DFT results

| formula | space group | system | observed | theory | remark | volume [Å^3/atom] |
|---|---|---|---|---|---|---|
| L10 NiCu | P4/mmm | -0.5% uniaxial strain along [110] | - | MEAM (force field) | - | 11.3 |
| trigonal Mo₄Al₂CN | P-3m1 | - | - | DFT-PBEsol | - | 12.9 |
| Cu3Au-type VPt₃ | - | - | volume = 14.49 Å³/atom (diffraction) | DFT-PBEsol | - | 14.5 |
| orthorhombic Rb₂SnO₂ | P2₁2₁2₁ | - | volume = 24.10 Å³/atom (diffraction) | PET-OMat-S+D3(BJ) (machine-learned potential) | - | 24.0 |
| In3GaP3As | Imm2 | Imm2 order with 42% unlike pairs | - | MACE-MPA-0+D3(BJ) (machine-learned potential) | - | 25.1 |
| Ge3C | P3m1 | - | - | GFN1-xTB (tight binding) | - | 18.6 |
| hexagonal copper(II) oxide | P6₃mc | - | CuO (C2/c): volume = 10.11 Å³/atom (diffraction) | vdW-DF-C09 | - | 11.1 |
| hexagonal SnReSe₄ | P-6m2 | +0.8% biaxial strain in the (0001) plane | - | rev-vdW-DF2 | - | 23.2 |
| hexagonal niobium phosphide | P-6m2 | - | - | SCAN | - | 15.9 |
| SnGe | R3m | +1.6% biaxial strain in the (0001) plane | - | DFT-PBEsol | - | 29.4 |
| zinc-blende ZnS | - | -1% biaxial strain in the (001) plane | unstrained ZnS (F-43m): volume = 20.51 Å³/atom (diffraction) | PET-OMAD-S (machine-learned potential) | - | 19.1 |
| monoclinic Cu₂InAlO₄ | C2/m | -0.5% biaxial strain in the (010) plane | - | PET-OMat-S (machine-learned potential) | - | 12.1 |
| indium(III) nitride | - | - | volume = 15.39 Å³/atom (diffraction) | DFT-PBEsol | - | 15.5 |
| Sr2TiNbO6 | P4/mmm | +1.5% biaxial strain in the (001) plane | - | DFT-PBEsol | - | 12.7 |
| orthorhombic Pb₂CGe | Pmn2₁ | - | - | PET-OMAD-S (machine-learned potential) | - | 24.1 |
| PtSeTe | P3m1 | - | - | DFT (LDA) | - | 21.4 |
| ScGaAl6N8 | Pm | - | - | DFT-PBEsol | - | 11.0 |
| TlGeI3 | Cmcm | - | - | WC | - | 35.6 |
| Ba2FeMoO6 | P4/mmm | - | Ba2FeMoO6 (Fm-3m): volume = 13.13 Å³/atom (diffraction) | DFT-PBEsol | - | 13.0 |
| orthorhombic VW₃ | Cmmm | +2.4% biaxial strain in the (010) plane | - | optB88-vdW | - | 15.9 |
| hexagonal AlCu | P6₃/mmc | - | AlCu (C2/m): volume = 14.03 Å³/atom (diffraction) | EAM (force field) | doubtful: it relaxed to a cell whose proportions differ from the given one's by over 8% | 14.4 |
| monoclinic ordered Sn₀.₅Ge₀.₅Te | P2/m | P4/mmm order | - | DFT-PBEsol | - | 28.6 |
| monoclinic PtPdGeSi | P2₁/m | +1% biaxial strain in the (100) plane | - | DFT-r2SCAN | - | 15.8 |
| Al6N5P | Cm | - | - | DFT-PBE | - | 12.0 |